First-principles data

When W2MoO9 (Cmmm) (-3% biaxial strain in the (001) plane) is calculated with HSE06@PBE, the calculated smallest direct gap is 2.773 eV.

When GeC5 (P3m1) is calculated with GGA-PBEsol, the calculated smallest direct gap is 2.492 eV.

We ran GGA-PBEsol on ordered K0.5Li0.5NbO3 (#146) and found that its calculated smallest direct gap is 2.762 eV.

We ran HSE06@PBE on Nb2O5 (Cmmm) and found that its calculated smallest direct gap is 4.071 eV. As measured, Nb2O5 (orthorhombic T-phase, Pbam) has a band gap of 3.42 eV (powder, UV-vis spectroscopy).

When a sheet of InGaSe2 (+3.2% uniaxial strain along a shortest lattice vector) is calculated with HSE06@PBE, the calculated smallest direct gap is 2.365 eV.

When the strontium zirconium tin oxide Sr2ZrSnO6 (#225) is calculated with DFT-LDA, the calculated smallest direct gap is 4.048 eV.

When orthorhombic NaOH (+5.4% shear strain between [100] and [010]) is calculated with GGA-PBE, the calculated smallest direct gap is 2.856 eV.

When the barium zirconium oxide BaZrO3 (#221) (on the lattice of BaTiO3) is calculated with BLYP, the calculated smallest direct gap is 3.570 eV. Experiment gives unstrained BaZrO3 (cubic perovskite, Pm-3m) a smallest direct gap of 4.86 eV (UV-visible transmittance).

When RbGa3 (I-4m2) (+2.4% biaxial strain in the (100) plane, other dimensions held) is calculated with HSE06@PBE (remark: doubtful: the step to a band edge, which was taken from another method's bands, may not hold here), the calculated smallest direct gap is 0.366 eV.

When Ge3Si3N8 (R-3m) (+2.4% uniaxial strain along [0001]) is calculated with r²SCAN, the calculated smallest direct gap is 2.912 eV.

We ran GGA-PBEsol on ordered Sc0.5In0.25Al0.25N (#119) (+1.6% biaxial strain in the (100) plane) and found that its calculated smallest direct gap is 1.532 eV.

When fluorite CdF2 (#225) (+2% biaxial strain in the (111) plane) is calculated with GW (G0W0@PBE), the calculated smallest direct gap is 5.973 eV. Experimentally, unstrained CdF2 (Fm-3m) has a smallest direct gap of 8.7 eV.